| Compound | Space group | measured | Theory | Remark | Volume [Å³ per atom] |
|---|---|---|---|---|---|
| Pb2Sn2MgCdSe6 | C2 | - | hybrid DFT (HSE06) | - | 26.3 |
| Y2ScIrGa3Sn2 | Amm2 | - | hybrid DFT (HSE06) | - | 21.0 |
| anatase-type ZrO2 | I41/amd | ZrO2 (P21/c): volume 11.70 Å³/atom (diffraction) | rigid-ion Morse (force field) | - | 14.2 |
| Ag$_2$GeS$_2$Te | Imm2, No. 44 | - | DFT-PBEsol | - | 24.4 |
| InHBr | C2/m, No. 12 | - | DFT-PBEsol | - | 28.8 |
| ScHfAs | Pmm2, No. 25 | - | TPSS | - | 19.2 |
| NiCu$_3$RuCoW$_2$ | C2/m, No. 12 | - | HSEsol | doubtful | 12.6 |
| V3Ru5 | Pbam | - | MACE-MPA-0 (machine-learned potential) | - | 13.8 |